DFT results

compound	space group	case	experiment	theory	remark	result
PdPtAuH	I4mm	-	-	linear response in PBEsol	-	electron-phonon coupling strength 0.25
orthorhombic Ag1 Br2 Li1	Pmn21, orthorhombic	-	-	r2SCAN	-	E_form -1.1 eV atom⁻¹
monoclinic Ca2 H2 Te3	C2/m, monoclinic	ISPIN = 1	-	r2SCAN+rVV10	-	calculated Eg^dir 2.45 eV
monoclinic N2 Se3 Tb4	C2/m, monoclinic	-	-	r2SCAN	4f moments left out	net magnetic moment μ 0.0 Bohr magnetons per atom
chalcopyrite zinc silicon phosphide	-	-	-	G0W0@r2SCAN (with r2SCAN's spin-orbit coupling added)	-	minimum vertical band gap from one-shot GW with spin-orbit coupling 2.19 eV; calculated minimum direct gap minus fundamental gap from G0W0 with spin-orbit coupling 0.00 eV
orthorhombic LiSCN (lithium thiocyanate)	Cmcm, orthorhombic	-	-	r2SCAN+rVV10	-	E_form -0.4 eV atom⁻¹
rhombohedral LiVO3 (lithium metavanadate)	R3c, rhombohedral	-	LiVO3 (C2/c): band gap 3.1 eV (powder, 295 K, diffuse reflectance)	QSGW	-	minimum vertical gap Eg,dir in qsGW 5.14 eV
orthorhombic As1 Cs1 In1 Lu1 Te2	Cmcm, orthorhombic	-	-	r2SCAN+rVV10	-	calculated Kane energy at the minimum direct band gap 0.30 eV; calculated absorption onset relative to the band gap 0.69 eV
hexagonal Hg3 Mg5 Sb1	P63/mcm, hexagonal	-	-	r2SCAN	-	calculated energy gap 0.0 eV
orthorhombic SnBr2 (tin(II) bromide)	Pnma, orthorhombic	-	formation enthalpy -63.6 kcal/mol (single crystal, 298 K)	r2SCAN+rVV10	-	E_form -0.8 eV atom⁻¹
tetragonal TlReO4 (thallium perrhenate)	I41/a, tetragonal	-	-	r2SCAN	-	E_form -1.7 eV atom⁻¹
cubic TaH2 (tantalum dihydride)	Fm-3m, cubic	at: L	-	PBEsol, harmonic	-	lowest zone-centre optic phonon wavenumber calculated with PBEsol (negative when imaginary) 1120 cm-1; PBEsol maximum zone-center phonon frequency without the nonanalytic term 1318 cm-1; minimum phonon wavenumber over wave vectors that double the unit cell (DFT-PBEsol, negative when imaginary) 93 cm-1; largest imaginary phonon frequency from PBEsol (shown as negative, 0 if none) 0 cm-1; maximum phonon frequency (PBEsol) 1434 cm-1; PBEsol mean phonon frequency ⟨ω⟩ 890 cm-1